Computed values

In the lab, Au (Fm-3m) shows a volume of 16.96 Å³/atom (diffraction).
Q: What does DFT (PBEsol) give for body-centered cubic Au?
A: The average volume per atom is 17.3 Å³/atom.

Task: estimate the rev-vdW-DF2 result for GeSb2Te4 in R3m.
Answer: average volume per atom 31.2 Å³/atom

Task: estimate the PET-OMAD-S (machine-learned potential) result for GeHfSiN4 in Pm.
Answer: average volume per atom 12.9 Å³/atom

Q: What does r2SCAN meta-GGA give for SiC3 in P-4m2?
A: The average volume per atom is 8.0 Å³/atom.

Q: What does vdW-DF-cx give for GeSb2STe3 in R3m?
A: The average volume per atom is 28.1 Å³/atom.

Task: estimate the SevenNet-0 (machine-learned potential) result for Sr2ZrTiO6 in P4/mmm.
Answer: average volume per atom 13.5 Å³/atom

Q: What does DFT-LDA give for NaTiAsCl in R3m?
A: The average volume per atom is 18.8 Å³/atom.

Q: What does AM05 give for Al2InGaTe4 in I222?
A: The average volume per atom is 28.4 Å³/atom.

Task: estimate the PBEsol+D3(BJ) result for ordered Si1.5Sn0.5C in P321.
Answer: average volume per atom 14.2 Å³/atom

Q: What does DFT (PBE) give for Ag3NbTeS3 in R3m?
A: The average volume per atom is 29.1 Å³/atom.

Q: What does PBE+D3(BJ) give for MgP2TiS6 in C2 (remark: not the ground state)?
A: The average volume per atom is 19.5 Å³/atom.

Q: What does DFT (PBEsol) give for RuPdSi2 in P21?
A: The average volume per atom is 13.1 Å³/atom.